Calculated properties

* BaGa$_2$SiSe$_6$ (space group P1): r2SCAN+rVV10 formation energy -1.05 eV atom⁻¹
* TaNb$_4$Ge$_3$ (space group I4/mcm): r2SCAN meta-GGA formation energy -0.52 eV atom⁻¹
* Zr$_3$Tc$_2$Pd (space group P4/mmm): r2SCAN meta-GGA formation energy -0.58 eV atom⁻¹
* La$_3$BiO$_7$ (space group Cmcm): r2SCANh formation energy -2.94 eV atom⁻¹
* Sc3Ni3Al (space group Cmcm): r2SCAN meta-GGA formation energy -0.53 eV atom⁻¹
* Ca$_2$InSbN$_4$ (space group Pmn2$_1$): HSE06 hybrid DFT formation energy -0.33 eV atom⁻¹
* TaNbO5 (space group Pnma): HSE06 hybrid DFT formation energy -2.79 eV atom⁻¹
* ilmenite magnesium titanate: HSE06+D3 formation energy -3.15 eV atom⁻¹ [expt.: formation enthalpy = -1572 kJ/mol (powder, 298 K, quoted from thermochemical tables)]
* RhPd$_2$Be$_3$ (space group P$\bar{3}$m1): r2SCAN meta-GGA formation energy -0.66 eV atom⁻¹
* Ca3PbTi4O12 (space group Pm): r2SCAN+rVV10 formation energy -3.27 eV atom⁻¹
* Ti$_4$AgIn (space group Cmmm): r2SCAN meta-GGA formation energy -0.15 eV atom⁻¹
* HfZr (space group P-6m2): r2SCAN meta-GGA formation energy -0.01 eV atom⁻¹
* Co(NO3)2·2H2O (space group P21/c): r2SCAN+U+rVV10 formation energy -0.81 eV atom⁻¹ [expt.: Co(NO3)2(H2O)2 (phase not stated): formation enthalpy = -244.2 kcal/mol (298 K)]
* Al$_2$AsP (space group P$\bar{4}$m2): HSE06 hybrid DFT formation energy -0.67 eV atom⁻¹
* BiTa3O9 (space group Pnma): r2SCAN+rVV10 formation energy -2.83 eV atom⁻¹
* Pd$_2$Zn (space group I4/mmm): r2SCAN meta-GGA formation energy -0.46 eV atom⁻¹
* Sc6Fe2Cd (space group Immm): r2SCAN meta-GGA formation energy -0.08 eV atom⁻¹
* Ti$_2$Mo$_3$ (space group R$\bar{3}$m): r2SCAN meta-GGA formation energy -0.10 eV atom⁻¹
* Li$_4$TaNb$_3$O$_{12}$ (space group R3): HSE06 hybrid DFT formation energy -2.69 eV atom⁻¹
* CrB-type LaGa (space group Cmcm): r2SCAN meta-GGA formation energy -0.69 eV atom⁻¹
* Nb$_2$As$_3$ (space group C2/m): r2SCAN meta-GGA formation energy -0.51 eV atom⁻¹
* Hf$_2$Te (space group C2/m): r2SCAN+rVV10 formation energy -0.58 eV atom⁻¹
* fluorite-type PtAl2 (space group Fm-3m): r2SCAN meta-GGA formation energy -0.97 eV atom⁻¹ [expt.: formation enthalpy = -252 kJ/mol (quoted from the de Boer and Pretorius compilations)]
* Bi$_4$Te (space group P$\bar{3}$m1): HSE06+D3 formation energy -0.09 eV atom⁻¹